Calculated properties

[r²SCAN+rVV10] O₃SeSi₂ [No. 8], (111) face: surface energy σ = 1.06 J/m2
[PBEsol] N₆Pb₂S₂Sc₉ [No. 164]: compression modulus = 122 GPa
[r²SCAN+rVV10] CdS (cadmium sulfide) [No. 12]: ΔE_f = -0.73 eV atom⁻¹ [measured: CdS (P63mc): formation enthalpy -144 kJ/mol, or -0.746 eV/atom (298 K)]
[r²SCAN+rVV10] Sn₂O₃ (tin sesquioxide) [No. 148]: ΔE_f = -1.67 eV atom⁻¹
[r²SCAN] Nb16N17 [Pmm2]: compression modulus = 330 GPa
[r²SCAN+rVV10] CaSe₂Sn [No. 123], (110) face: surface energy σ = 0.46 J/m2
[r²SCAN+rVV10] Cl₄I₂K₂PbSn [No. 14]: calculated VBM–CBM gap = 2.08 eV
[the study of doping limits (r²SCAN, against HSE06's band edges)] Hf₂O₁₀Sn₃ [No. 65]: n-type pinning energy below the CBM = -1.33 eV
[HSEsol] RbNbO₃ (rubidium niobate) [No. 99]: mean atomic volume = 15.8 Å³ per atom [measured: RbNbO3 (P-1): volume 17.24 Å³/atom (diffraction)]
[r²SCAN+U+rVV10] F₂O₃Ti₂ [No. 65]: compression modulus = 178 GPa
[HSE06] Al₅BiLa₁₂Mg₃Se₂₇ [No. 1]: calculated E_g (with SOC) = 1.90 eV
[r²SCAN] ScAl(BO3)2 [R-3]: net magnetic moment μ = 0.00 μB/atom
[PBEsol] Hf₂Sb [No. 139], V_Hf×, under hafnium-rich conditions: defect formation enthalpy ΔH_f = 0.94 eV
[r²SCAN] CoZn [No. 123]: crystallographic density D_x = 8.56 g cm⁻³, energy above the convex hull of competing phases = 71 meV atom⁻¹, atomization energy per atom = 3.09 eV atom⁻¹, density of states at the Fermi level = 0.59 per eV per atom
[r²SCAN] MnFe5Al6 [Cmmm]: surface energy γ of the lowest-energy face in its most stable termination = 1.54 J/m2, Φ (lowest-energy face, lowest-energy termination) = 4.59 eV, top-view Al coverage of the most stable facet = 63 %
[r²SCAN+rVV10] HgP₃Si₂₁Zn₃ [No. 164]: ΔE_f = -0.05 eV atom⁻¹
[r²SCAN] B20-type manganese monogermanide: stabilization energy of the lowest collinear or noncollinear state relative to the ferromagnet = 19 meV per magnetic atom
[HSE06] O₆Si₂Zr [No. 15]: calculated VBM–CBM gap = 6.79 eV
[r²SCAN+rVV10] CaMgTe2 [Pnma]: crystallographic density D_x = 4.57 g cm⁻³, energy above the convex hull of competing phases = 43 meV atom⁻¹, atomization energy per atom = 3.69 eV atom⁻¹
[r²SCAN] RbS₂Th [No. 166], (10-14) face: workfunction = 1.84 eV
[HSE06] Cu₃LiO₈P₄Y₈ [No. 186]: calculated VBM–CBM gap = 1.22 eV
[r²SCAN] B₂₆Li₂Sr₃ [No. 65]: mean atomic volume = 9.8 Å³ per atom
[r²SCAN] HfTi2SiC2 [P63/mmc], rich: C: γ (most stable face and termination, C-rich limit) = 2.03 J/m2, C-rich-limit work function ϕ of the energetically favoured termination of the easiest-to-form face = 3.93 eV
[a calculation of effective masses (r²SCAN on HSE06's structure, without spin-orbit coupling)] Be₂Ga₅P₅Se₂ [No. 44]: ⟨m_h*⟩ = 0.35 m₀, m_h* along the lightest direction = 0.15 m₀, effective hole mass m_h* along the direction of largest mass = 20.14 m₀, density of states effective mass of holes m_dh = 0.72 m₀, energy separation between the highest and second-highest valence bands at the VBM k-point = 0.38 eV, smallest separation ΔE_min to the next band for near-edge hole states = 0.08 eV
[r²SCAN] Au₃Sb₄Y₃ [No. 220]: ΔE_f = -0.93 eV atom⁻¹
[r²SCAN] Li₁₁Nb₃O₁₇W [No. 8], (110) face: surface energy σ = 0.78 J/m2
[r²SCAN] Au₃N₄Ti₆ [No. 156] (remark: the magnetic order is undecided): maximum local magnetic moment = 0.63 Bohr magnetons, μ_0M = 0.00 T, abs(P(E_F)) = 0.00 %, energy advantage of parallel spin alignment over the best alternative arrangement = -1 meV per magnetic atom
[r²SCAN] C₄CrTa₃ [No. 166] (remark: the magnetic order is undecided): maximum local magnetic moment = 2.18 Bohr magnetons, μ_0M = 0.32 T, abs(P(E_F)) = 10 %, energy advantage of parallel spin alignment over the best alternative arrangement = 4 meV per magnetic atom
[HSE06, with the vacuum from r²SCAN+rVV10] Ta2Mo2O11 [R-3m], (0001) surface: HSE06 ionization potential = 9.76 eV, EA (HSE06) = 5.70 eV
[r²SCAN+rVV10] Ca₃SnTe₄ [No. 139], (100) face: IP = 4.25 eV
[r²SCAN] Hf₃MnO₂₄Ti₇W [No. 1] (remark: the magnetic order is undecided): maximum local magnetic moment = 4.16 Bohr magnetons, μ_0M = 0.14 T
[derived from a search for surface states (r²SCAN+rVV10)] AgMgBeAlTe4 [Pc] (remark: may differ on a face or cut of like energy): surface-to-bulk band gap ratio (semilocal DFT) = 100 %